Simulation summary

CaNi2Ga (space group Fm-3m) / r²SCAN / magnetization M: 0.20 μB/atom
hexagonal AcAl2 (space group P6/mmm) / r²SCAN / density: 5.54 g/cm3 / cohesive energy: 4.04 eV/atom / density of states at the Fermi energy: 0.532 per eV per atom
cubic BaSn3 (space group Pm-3m) / GGA-PBE / theoretical bandgap: 0.00 eV [measured: BaSn3 (P63/mmc): band gap 0 eV (metallic, no gap)]
hexagonal NaLi2 (space group P6_3/mmc) / r²SCAN / density: 0.75 g/cm3 / decomposition energy (negative if stable): 38 meV/atom / cohesive energy: 1.37 eV/atom / density of states at the Fermi energy: 0.43 per eV per atom
Ga-doped Ge with a doping level of 10^19.95 cm⁻³ and a growth temperature of 425 °C / r²SCAN / log₁₀(p/cm⁻³): 19.95 / acceptor energy level: 0.00847 eV / μ − μ_sat: -0.376 eV
BAs doped to 10^18.1 cm⁻³ with beryllium and grown at 900 °C with the anion chemical potential a fraction 1 of the way from the anion-poor to the anion-rich limit / HSE (25% exact exchange, 33% in cubic BN) / acceptor energy level: 0.0488 eV
tetragonal TiSiSe (space group P4/nmm) / r²SCAN+rVV10 / density: 5.22 g/cm3 / cohesive energy: 5.12 eV/atom / density of states at the Fermi energy: 0.111 per eV per atom
monoclinic Pd9P (space group Cm) / r²SCAN / magnetization M: 0.00 μB/atom
cubic NaBaAl4O6N (space group F-43m) / r²SCAN / density: 3.93 g/cm3 / cohesive energy: 5.90 eV/atom
hexagonal W4TcP5 (space group P-6m2) / r²SCAN / density: 11.44 g/cm3 / decomposition energy (negative if stable): 21 meV/atom / cohesive energy: 5.96 eV/atom / density of states at the Fermi energy: 0.40 per eV per atom
ZrBe2 (space group P6/mmm), (10-12) surface / r²SCAN / surface formation energy: 2.26 J m⁻²
CsErSiS4 (space group P212121) / r²SCAN+rVV10 / E_f: -1.68 eV/atom
cubic ordered CsI0.25Cl0.75 (space group Im-3m) / an optimally tuned hybrid (PBE-based, with a spin-orbit correction) / theoretical band gap indirectness (E_dir − Eg) from the optimally tuned hybrid: 0.00 eV
SiO2: α-quartz with 2 O removed, structure 369bde / PBEsol / energy change from the start: -0.13 eV
tetragonal Sr2BiF (space group P4/mmm) / HSE / theoretical minimum direct energy gap: 0.62 eV
tetragonal VNi2Pd4Pt3 (space group P4/mmm) / r²SCAN (remark: the magnetic order is undecided) / largest atom-resolved magnetic moment: 1.57 μ_B / magnetization: 0.12 T / magnitude of the spin polarization at the Fermi level: 44 % / E(lowest non-FM order) − E(FM): -15 meV per magnetic atom
GaSe doped to 10^17.9 cm⁻³ with zinc and grown at 900 °C with the anion chemical potential a fraction 0.7 of the way from the anion-poor to the anion-rich limit / r²SCAN / log₁₀(p/cm⁻³): 17.22 / μ − μ_sat: -0.362 eV
hexagonal RbTa2PS2 (space group P6_3/mmc), (0001)-oriented surface / r²SCAN+rVV10 / WF: 2.41 eV
HO-Si-S-Si(O)-OH dimer structure / GGA-PBE / destabilisation due to strain and steric congestion: 0.63 eV per dimer / ionisation potential: 5.65 eV
SiC: 4H-SiC with 2 N and 1 O added, and 1 C and 1 Si removed, in charge state −1, structure 86ce90 / PBEsol / energy change from the start: -0.72 eV
tetragonal LiRuGe (space group P4/nmm) / GGA-PBEsol / E_f: -0.21 eV/atom
TlY2CuSe4 (space group R3m) / r²SCAN / magnetization M: 0.00 μB/atom
KLuBr4 (space group P2/c) / r²SCAN / E_f: -2.05 eV/atom
tetragonal CsPd2PbSn (space group I4mm) / GGA-PBE / magnetization M: 0.00 μB/atom
orthorhombic Y2AlSi2 (space group Immm), (011)-oriented surface / r²SCAN / WF: 3.44 eV
triclinic Hg2CrO5 (space group P-1) / r²SCAN+U / density: 7.23 g/cm3
rhombohedral Zr3Cu2As2Te2 (space group R-3m) / GGA-PBEsol / E_f: -0.70 eV/atom
AlB2-type uranium diboride, (10-11)-oriented surface / GGA-PBE / WF: 3.23 eV [measured: UB2 (P6/mmm): work function 3.3 eV (thermionic emission)]
NaAlC (space group P4/nmm) / r²SCAN / magnetization M: 0.00 μB/atom
BeSiAs2 (space group Pmc21), gap: HSE06, wavelength: 589, thickness: 500 / r²SCAN with independent particles and HSE06's gap / polarization-dependent absorption edge shift: 0.65 eV / abs. coeff. (589 nm): 1.44 per μm / photovoltaic efficiency limit for an absorber thickness of 500 nm: 16.4 % / IPA optical dielectric constant: 9.31
tetragonal RbNaAl2SnSi (space group P4/nmm) / r²SCAN / V/N: 26.1 Å³ per atom
orthorhombic LuZrPd2 (space group Pmmn) / r²SCAN / density: 10.00 g/cm3 / decomposition energy (negative if stable): 13 meV/atom / cohesive energy: 5.36 eV/atom / density of states at the Fermi energy: 0.56 per eV per atom